Simulation summary

- Sn$_2$Ge$_2$SeTe$_3$ (010) surface (Cm), 4.3 Å slab: GGA-PBE ionization energy 4.63 eV
- hexagonal WO$_3$ (11$\bar{2}$0) surface (P6/mmm), 8.7 Å slab: GGA-PBEsol ionization energy 6.80 eV
- rutile-type ZrO$_2$ (001) surface, 8.1 Å slab: LDA ionization energy 5.49 eV
- Al$_4$N$_3$P (11$\bar{2}$0) surface (P3m1), 6.5 Å slab: r²SCAN ionization energy 5.02 eV
- ordered AlP$_{0.2}$As$_{0.8}$ (11$\bar{2}$0) surface (R3m), 8.0 Å slab: HSEsol ionization energy 5.93 eV
- GeO$_2$, (101)-oriented film, thickness ≈ 7 Å, S substituted for the outermost O: LDA ionization energy 6.28 eV
- TiGeO$_4$ (100) surface (Cmmm), 12.8 Å slab: GGA-PBEsol ionization energy 7.60 eV
- θ-Al$_2$O$_3$ (100) surface (C2/m), 5.8 Å slab: LDA ionization energy 7.31 eV
- tetragonal Cu$_2$CdGeSe$_4$ (100) surface, 8.6 Å slab: r²SCAN ionization energy 5.68 eV
- rock-salt SnSe (Fm-3m), (001) surface, 14.9 Å film: HSE ionization energy 4.09 eV; vs experiment: SnSe (orthorhombic (GeS-type, Pnma)): ionisation energy = 4.92 eV ((100) face, XPS secondary cut-off)
- ordered CdS$_{0.2}$Te$_{0.8}$ (11$\bar{2}$0) surface (R3m), 9.2 Å slab: SCAN ionization energy 5.65 eV
- ordered Cd$_{0.5}$Mg$_{0.5}$Cl$_2$, two-dimensional crystal: LDA ionization energy 8.30 eV
- ZrSe$_2$ (100) surface (Pca2$_1$), 13.3 Å slab: HSE06@PBE ionization energy 4.42 eV; vs experiment: ZrSe2 (P-3m1): ionisation energy = 6.12 eV (single crystal, (001) face, photoemission)
- orthorhombic MgGeN2 (Pna21), (100) surface, 13.7 Å film: HSE06@PBE ionization energy 5.72 eV
- GeSnO4 (P21/c), (001) surface, 7.7 Å film: HSE06@PBE ionization energy 8.63 eV
- SnGe$_5$ (11$\bar{2}$0) surface (P3m1), H-terminated 4.2 Å slab: GGA-PBE ionization energy 4.97 eV
- Bi3SbSeTe5 (Pm), sheet, 2 layers: PBE+D3(BJ) (remark: doubtful) ionization energy 4.86 eV
- TiSiC$_2$ (10$\bar{1}$0) surface (P6$_3$mc), 11.2 Å slab: GGA-PBE ionization energy 4.92 eV
- quartz (SiO$_2$) (P3$_1$21), (0001) face, 9.1 Å slab: PBE+D3(BJ) ionization energy 8.36 eV; vs experiment: SiO2 (amorphous): ionisation energy = 9.4 eV
- CdSn$_2$O$_3$ (100) surface (C2/m), 4.6 Å slab: GGA-PBE ionization energy 4.40 eV
- Zn$_3$SeTe$_2$ (11$\bar{2}$0) surface (P3m1), 6.4 Å slab: RPBE+D3 ionization energy 5.28 eV
- GeSSe (P3m1), two-dimensional crystal, thickness of 2 layers: HSE (remark: doubtful: the step to a band edge, which was taken from another method's bands, may not hold here) ionization energy 6.46 eV
- ordered Ga$_{0.5}$Al$_{0.5}$As (11$\bar{2}$0) surface (P3m1), 6.0 Å slab: PBE+D3 ionization energy 5.30 eV
- YAl$_2$N$_3$ (100) surface (P2$_1$/m), 11.1 Å slab: AM05 ionization energy 2.36 eV